With r2SCAN meta-GGA, we obtain for Th6Mn23-type Y<sub>6</sub>Fe<sub>23</sub> (Fm-3m, #225) an atomic volume of 15 Å^3/atom. Measurements on it find a volume of 15.35 Å³/atom (diffraction).

Calculations on the CsCuCdS<sub>2</sub>(131) surface (Cmme, #67) with r2SCAN meta-GGA yield a surface energy σ of 0.3 J m⁻².

With r2SCAN meta-GGA, we obtain for SrCdBi<sub>2</sub> (I4/mmm, #139) a formation energy from the elements of -0.6 eV/atom.

Calculations on La2Ni3Ga (R-3m) with r2SCAN meta-GGA yield a net magnetization of 0.0 μB/atom.

Calculations on CrSi2-type TaGe<sub>2</sub> with Eliashberg theory (on r²SCAN's linear response, with PBEsol's spin-orbit correction) yield an intrinsic coherence length ξ<sub>0</sub> of 162 nm, a r2SCAN λ⟨ω²⟩ with spin-orbit correction where applied of 193 meV² and a logarithmic moment ω<sub>log</sub> of the Eliashberg spectral function at the r2SCAN level, after any spin-orbit correction of 16.2 meV.

Calculations on TlAlF<sub>4</sub> (C2/c, #15) with r2SCAN meta-GGA yield a theoretical density of 6.25 g/cc, an E<sub>compound</sub> − E<sub>competing</sub> phases of -23 meV/atom and an atomisation energy per atom of 4.79 eV/atom. In experiments on TlAlF4 (tetragonal, P4/mmm), the density is 6.09 g/cm³.

With r2SCAN meta-GGA, we obtain for La2Be2O5 (C2/c) a mean sound velocity (Debye average) of 4.07 km s⁻¹, a longitudinal sound velocity along the fastest direction of 7.36 km s⁻¹, a minimum sound velocity over all directions of 2.95 km s⁻¹, a Z<sub>ac</sub> (polycrystalline) of 40.0 MRayl and a Cahill minimum thermal conductivity κ<sub>min</sub> at 300 K of 1.25 W/m-K.

With r2SCAN meta-GGA, we obtain for the (211) surface of NiZn4 (I4/m) (no spin) a work function Φ of 4.2 eV.

Calculations on Ti2VO4 (Imma) with r2SCAN meta-GGA yield a net magnetization of 0.1 μB/atom.

With r2SCAN meta-GGA, we obtain for Sc<sub>2</sub>Si<sub>2</sub>O<sub>7</sub> (P2<sub>1</sub>/c, #14) a high-frequency dielectric constant ε<sub>∞</sub> of 3.37, a lowest zone-centre optical mode frequency of 97 cm⁻¹ and a maximum phonon frequency ω<sub>max</sub> at Γ (with NAC) of 1237 cm⁻¹.

Calculations on Sc<sub>3</sub>SnN<sub>2</sub> (P6<sub>3</sub>/mmc, #194) with anisotropic Eliashberg theory in r²SCAN yield a superconducting transition temperature from anisotropic Eliashberg theory with the r2SCAN functional of 0.0 K.

With HSE06 hybrid DFT, we obtain for AcN (Fm-3m, #225) an atomic volume of 21 Å^3/atom.

Calculations on CoSeCl (C2/m, #12) with r²SCAN+rVV10 yield a theoretical density of 5.09 g/cc, an E<sub>compound</sub> − E<sub>competing</sub> phases of 72 meV/atom and an atomisation energy per atom of 3.65 eV/atom.

With DFT (PBEsol), we obtain for Gd2NiAs2 (P63/mmc) a formation energy from the elements of -1.3 eV/atom.

With derived from displacements and Berry phases for the dielectric response (r²SCAN), we obtain for Mn5O8 (C2/m) an ω<sub>min</sub> of the polar optical modes of 179 cm⁻¹.

With r2SCAN meta-GGA, we obtain for Li8TaO6 (P-1) a computed VBM–CBM gap of 0.7 eV.